Measurements on unstrained TeO2 (P41212) find a static permittivity of 23.44 (single crystal). With DFT-r2SCAN, we obtain for TeO₂ (Fdd2, #43) ((001) plane strained biaxially by +3%, remaining dimensions unchanged) a static k value of 22.5.

As measured, MnAl (τ, P4/mmm) has an ordered moment of 1.94 μB (for Mn). Calculations on tau-MnAl with r2SCAN+SOC yield a mean density of states in a window of roughly ±0.4 eV centred on EF of 0.527 states/eV per atom, a maximum local spin moment of 2.840 Bohr magnetons and a magnitude of the largest atomic orbital magnetic moment of 0.013 Bohr magnetons.

With DFT-PBEsol, we obtain for CsRbIn₂Br₆ (Cm, #8) a lowest zone-center optical phonon frequency (negative if imaginary) of 24.72 cm-1, a ⟨ε∞⟩ of 3.103 and a polarization-averaged long-wavelength refractive index of 1.762.

With DFT-HSE06, we obtain for Sc2PtGa3 (P3m1) a computed energy gap of 0.00 eV.

With DFT-HSE06, we obtain for BaSnF₆ (R-3m, #166) (+2% strain along the [11-20] axis, no transverse cell relaxation) a computed energy gap of 7.58 eV.

Calculations on rocksalt MgSe ([111] axis strained uniaxially by -2%) with PET-OMat-S (machine-learned potential) yield a V/N of 20.6 Å³ per atom.

With DFT-r2SCAN, we obtain for BeCu₂I₄ (I-42m, #121) a lattice constant a of 6.057 angstrom, a lattice parameter c of 11.33 angstrom, a ρ of 5.145 g/cm3 and an average nearest-neighbor distance of 2.482 angstrom.

With DFT-r2SCAN, we obtain for AgCuZnSiTeSe3 (P1) an electron effective mass of 0.13 m₀.

With DFT-PBEsol, we obtain for TaGa (Cmcm, #63) a lowest zone-center optical phonon frequency (negative if imaginary) of 78.95 cm-1.

With HSE12s, we obtain for CaMg (Pm-3m, #221) a mean density of states in a window of roughly ±0.2 eV centred on EF of 0.759 states/eV per atom and a mean magnitude of the group velocity on the Fermi surface of 6.793 10⁵ m/s.

Calculations on Ta4AlGe (I422) with rSCAN yield a V/N of 16.9 Å³ per atom.

With DFT-PBEsol, we obtain for Tl₂GeS (I-42d, #122) a lowest zone-center optical phonon frequency (negative if imaginary) of 24.37 cm-1.

Calculations on LiZnP (P63mc) with LAK yield an electron effective mass of 0.40 m₀.

Calculations on FrRbAg₂Te₂ (P-3m1, #164) (pressurized to 3 GPa) with DFT-HSE06 (remark: without LO-TO splitting) yield a top zone-centre optical mode of 151 cm-1.

Calculations on MgZnTe₂ (P-4m2, #115) with TM yield a V/N of 30.4 Å³ per atom.

Calculations on La₂ZnNiSb₂ (P-6m2, #187) with DFT (LDA) (remark: doubtful: it includes the strain energy of another functional's geometry) yield an E_form of -0.78 eV per atom.

With DFT-HSE06, we obtain for Cs₂KLa₃Te₅Se (P1, #1) a computed energy gap of 2.36 eV.

Calculations on SrMg₃La₂ (P4/mmm, #123) with r2SCAN+SOC yield a computed energy gap of 0.00 eV.

With r2SCAN+D3(BJ), we obtain for Ge2STeSe2 (Cm) (on the lattice of Si2STeSe2) a computed energy gap of 0.85 eV.

Experiment gives AlN (F-43m) a smallest direct gap of 5.93 eV (film, spectroscopic ellipsometry). Calculations on zincblende AlN ([111] axis strained uniaxially by -0.5%) with DFT-PBEsol yield a computed direct gap Eg,dir of 4.027 eV.

With DFT-PBEsol, we obtain for In₈PAs₆Sb (R3m, #160) a K0 of 55 GPa.

With AM05, we obtain for Ti4N3O (Cmmm) a computed energy gap of 0.00 eV.

With DFT (LDA), we obtain for WTiSiN (Pmm2, #25) a mean density of states in a window of roughly ±0.2 eV centred on EF of 0.361 states/eV per atom and a mean magnitude of the group velocity on the Fermi surface of 4.095 10⁵ m/s.

With optB88-vdW, we obtain for NbMnFe (Imma, #74) a mean density of states in a window of roughly ±0.2 eV centred on EF of 1.303 states/eV per atom.